First-principles data

Q: What does DFT-r2SCAN give for the (0001) surface of ScHfSbO<sub>6</sub> in P312, No. 149?
A: The surface energy γ is 0.96 J m⁻².

Q: What does derived from AMSET without the carriers' screening of phonons (r2SCAN's bands fitted to HSE06's, with spin-orbit coupling), and from the phonons' Boltzmann equation (r2SCAN+rVV10) give for ZrGe<sub>2</sub>O<sub>6</sub> in P-31m, No. 162?
A: The dimensionless figure of merit at 900 K, optimized over hole concentration, with the phonon thermal conductivity scaled from 300 K is 0.060.

Q: What does r2SCANh give for 3R-silver gallate?
A: The computed band gap E<sub>g</sub> is 1.89 eV.
As measured, it has a band gap of 2.4 eV (α).

Task: estimate the r2SCAN+rVV10 result for 1T'-TaTe2 in C2/m.
Answer: current spin polarization (I<sub>maj</sub> − I<sub>min</sub>)/(I<sub>maj</sub> + I<sub>min</sub>) 0.00 %, RMS Fermi velocity v<sub>F</sub>,rms 3.97 10⁵ m/s, minimum plasma frequency over all directions 1.40 eV, ρλ figure of merit 39.7 10⁻¹⁶ Ω m², resistivity × electron MFP, best axis 19.3 10⁻¹⁶ Ω m² and ρ<sub>0λ</sub> along the worst transport axis 88.5 10⁻¹⁶ Ω m²

Task: estimate the r2SCAN+U result for Sm2MgTiO6 in P21/c.
Answer: compression modulus 173 GPa

Q: What does DFT-r2SCAN give for the (331) surface of D03 Fe<sub>3</sub>Ga?
A: The surface energy γ is 2.01 J m⁻².

Task: estimate the r2SCAN+rVV10 result for the (132) surface of Sc3Ag4Zn2 in Cccm.
Answer: work function 3.85 eV

Q: What does AMSET without the carriers' screening of phonons (r2SCAN's bands fitted to HSE06's, with spin-orbit coupling) give for ZnSiAs<sub>2</sub> (zinc silicon diarsenide) in P-4m2, No. 115?
A: The Seebeck coefficient calculated with AMSET at 600 K and an electron concentration of 10¹⁹ cm⁻³ is -253 μV K⁻¹, the Fröhlich scattering rate for electrons in the pristine material at 600 K is 16.4 per ps and the Fröhlich scattering fraction for electrons in the impurity-free crystal at 600 K is 79 %.

Q: What does DFT-r2SCAN give for BaZn<sub>2</sub>BeO<sub>4</sub> in I-42m, No. 121?
A: The lattice thermal conductivity along the most conductive direction at room temperature (BTE, r2SCAN) is 5.55 W/m·K.

Q: What does DFT-r2SCAN give for spinel iron(II) orthogermanate?
A: The magnetization M is 1.14 μB per atom.

Q: What does DFT-HSE06 give for ordered CuInSe<sub>0.5</sub>S<sub>1.5</sub> in C2, No. 5?
A: The computed direct band gap is 1.18 eV, the computed energy gap including spin-orbit interaction is 1.17 eV, the density ρ is 4.94 g/cc and the decomposition energy ΔE<sub>d</sub> (compound minus competing phases) is 4 meV atom⁻¹.
Measurements on CuInSe0.5S1.5 (alloy, I-42d) find a band gap of 1.3 eV (film, spray pyrolysis). Measurements on CuInSe0.5S1.5 (alloy, I-42d) find a band gap of 1.33 eV (film, 295 K, optical transmission).

Q: What does r2SCAN, for the best-conducting or the mean polarisation give for Sc<sub>3</sub>GeTe<sub>2</sub> in R-3m, No. 166 (remark: above a zero of ε1 at 0.79 eV that is too damped to count)?
A: The energy of the lowest-lying plasmon mode for the most conducting or the mean polarization is 16.43 eV.

Task: estimate the phonons alone in r2SCAN, at 300 K result for La<sub>2</sub>NiP in Cmcm, No. 63.
Answer: electron λ<sub>mfp</sub> (300 K, r2SCAN, any SOC correction applied) 4.5 nm and ρ<sub>ph</sub>(300 K) 71.34 μΩ·cm

Q: What does r2SCAN, from the optical spectrum give for Mn<sub>5</sub>GeSi<sub>2</sub> in Amm2, No. 38?
A: The plasma frequency of the conduction electrons is 3.14 eV.

Task: estimate the DFT-HSE06 result for Tl<sub>2</sub>S<sub>3</sub> (thallic sulfide) in Cmc2<sub>1</sub>, No. 36.
Answer: computed band gap E<sub>g</sub> 1.36 eV

Q: What does DFT-r2SCAN give for ZrMoSi in Pnma, No. 62?
A: The average volume per atom is 16.9 Å³ per atom.